{"formula": "HfSeTe", "sg": "P3m1", "case": "uniaxial strain ε = +3.6% along [11-20]", "xc": "r²SCAN+D3(BJ)", "lowest zone-center optical phonon frequency (negative if imaginary) [cm^-1]": 16.11}
{"formula": "LaInSe2", "sg": "R3m", "xc": "DFT-r2SCAN", "E_f [eV per atom]": -1.53}
{"formula": "HfZr2SiO8", "sg": "I-42m", "xc": "rVV10", "calculated minimum direct band gap [eV]": 4.483}
{"formula": "VWSi2C4", "sg": "P3m1", "case": "in the unit cell of HfWSi2C4", "xc": "BLYP", "electronic DOS in a window of about ±0.2 eV centered on the Fermi energy [states/eV per atom]": 0.512}
{"formula": "AlB2PAs2", "sg": "Imm2", "case": "+3.6% [010] uniaxial strain, lateral dimensions fixed", "xc": "DFT-r2SCAN", "ΔE vs. the undeformed cell [meV atom⁻¹]": 15.43, "tension-positive uniaxial stress [GPa]": 8.484}
{"formula": "HfCu2", "sg": "P6/mmm", "case": "+2.25% biaxial strain in the (0001) plane", "xc": "DFT-HSE06", "remark": "doubtful", "ΔE vs. the undeformed cell [meV atom⁻¹]": 13.65}
{"formula": "SrO", "sg": "P6_3/mmc", "case": "P63/mmc starting geometry", "experiment": "SrO (Fm-3m): volume = 17.01 Å³/atom (diffraction)", "xc": "r²SCAN+D3(BJ)", "V/N [Å3/atom]": 20.1}
{"formula": "V6N", "sg": "P-31m", "xc": "DFT-PBEsol", "lowest zone-center optical phonon frequency (negative if imaginary) [cm^-1]": -70.29}
{"formula": "NbTaWMo", "sg": "Cmm2", "xc": "PET-OMat-S (machine-learned potential)", "bulk modulus B [GPa]": 224}
{"formula": "TaCu", "sg": "P-6m2", "xc": "DFT-HSE06", "elastic constant C13 [GPa]": 73.37, "elastic constant C33 [GPa]": 283.7, "elastic constant C44 [GPa]": 46.47, "ν_H": 0.338, "isotropic aggregate V_P [km s⁻¹]": 4.236, "transverse acoustic velocity v_T in polycrystalline form [km s⁻¹]": 2.093}
{"formula": "BaNi", "sg": "P6_3/mmc", "xc": "DFT-HSE06", "remark": "doubtful", "mean Fermi velocity ⟨v_F⟩ [10⁵ m/s]": 4.146}
{"formula": "SnGe2C", "sg": "R3m", "case": "at 6 GPa", "xc": "DFT-PBEsol", "electronic DOS in a window of about ±0.2 eV centered on the Fermi energy [states/eV per atom]": 0.084}
{"formula": "PbCaS2", "sg": "R-3m", "xc": "r²SCAN-L", "hole effective mass m_h* harmonically averaged over directions [m_0]": 0.367}
{"formula": "SrAlGaB2O7", "sg": "R3", "case": "+3% biaxial strain in the (0001) plane, other dimensions held", "xc": "DFT-PBEsol", "lowest zone-center optical phonon frequency (negative if imaginary) [cm^-1]": 59.21}
{"formula": "CsNO2", "sg": "Imm2", "experiment": "CsNO2 (Pm-3m): formation enthalpy = -85 kcal/mol, or -0.921 eV/atom (298 K)", "xc": "DFT-r2SCAN", "E_f [eV per atom]": -0.99}
{"formula": "SrNiF6", "sg": "R-3m", "case": "(11-20) plane strained biaxially by -4.5%", "xc": "DFT-r2SCAN", "remark": "without LO-TO splitting", "highest optical phonon frequency at Γ [cm^-1]": 674}
{"formula": "MgZn5S3Se3", "sg": "P3m1", "xc": "OFR2", "V/N [Å3/atom]": 21.3}
{"formula": "BaRuAs", "sg": "P4/nmm", "xc": "DFT-PBEsol", "bulk modulus B [GPa]": 31}
{"formula": "HfSi3C4", "sg": "Amm2", "xc": "PET-OMAD-S (machine-learned potential)", "E_f [eV per atom]": -0.04}
{"formula": "Zn4SSe2Te", "sg": "R3m", "xc": "r²SCAN+SOC", "electronic DOS in a window of about ±0.2 eV centered on the Fermi energy [states/eV per atom]": 0.164}
{"formula": "ZrTiSb2O", "sg": "C2/m", "xc": "DFT-HSE06", "E_f [eV per atom]": -1.27}
{"formula": "tetragonal zircon BiVO4", "case": "uniaxial strain ε = +1.5% along [001]", "experiment": "unstrained BiVO4 (C2/c): thermal conductivity = 1.74 W/(m K) (polycrystal, 96% dense, 295 K, laser flash diffusivity with DSC heat capacity)", "xc": "DFT-PBEsol", "lowest zone-center optical phonon frequency (negative if imaginary) [cm^-1]": 64.89, "mean κ_lat (T = 300 K) [W/mK]": 2.067, "lattice thermal conductivity perpendicular to the c axis at 300 K [W/mK]": 1.832, "lattice thermal conductivity κ_L along c at 300 K [W/mK]": 2.535, "direction-averaged lattice contribution to the thermal conductivity at 300 K with every element isotopically pure [W/mK]": 2.067}
{"formula": "NbWAl", "sg": "Imma", "xc": "PET-OMat-S (machine-learned potential)", "lowest zone-center optical phonon frequency (negative if imaginary) [cm^-1]": 80.67}
{"formula": "PbSi7", "sg": "Cmm2", "xc": "DFT-r2SCAN", "electronic DOS in a window of about ±0.2 eV centered on the Fermi energy [states/eV per atom]": 0.067, "Hill shear modulus [GPa]": 40.33, "E_VRH [GPa]": 102.6, "ν_H": 0.272, "isotropic aggregate V_P [km s⁻¹]": 5.991, "transverse acoustic velocity v_T in polycrystalline form [km s⁻¹]": 3.353}
{"formula": "LaYW2N6", "sg": "Amm2", "xc": "rVV10", "remark": "doubtful: it includes the strain energy of another functional's geometry", "E_f [eV per atom]": -1.09}
{"formula": "NiCu2Sn2", "sg": "P-6m2", "xc": "PET-OMat-S (machine-learned potential)", "E_f [eV per atom]": -0.11}
{"formula": "In2Al2NP3", "sg": "C2", "xc": "DD-RSH-CAM", "calculated electronic band gap [eV]": 1.34}
{"formula": "CdMg2S2Se", "sg": "R3m", "xc": "DFT-HSE06", "V/N [Å3/atom]": 24.7}
{"formula": "rhombohedral MoS2", "case": "under an applied pressure of 1 GPa", "xc": "GFN1-xTB (tight binding)", "remark": "doubtful: it relaxed to a cell whose proportions differ from the given one's by over 8%", "lowest zone-center optical phonon frequency (negative if imaginary) [cm^-1]": 242.3}
{"formula": "3R-TaS2", "case": "(0001) plane strained biaxially by +1%", "experiment": "unstrained TaS2 (2H, P63/mmc): highest zone-centre phonon = 404 cm⁻¹ (single crystal, 300 K, Raman spectroscopy)", "xc": "r²SCAN+D3(BJ)", "remark": "without LO-TO splitting", "highest optical phonon frequency at Γ [cm^-1]": 405}
{"formula": "MnSi2", "sg": "P6_422", "xc": "revTPSS", "calculated electronic band gap [eV]": 0.00}
{"formula": "ZrPbO4", "sg": "I-4m2", "xc": "DFT-PBEsol", "Hill shear modulus [GPa]": 23.68, "E_VRH [GPa]": 67.49, "elastic constant C11 [GPa]": 243.0, "elastic constant C12 [GPa]": 90.33, "elastic constant C13 [GPa]": 123.1}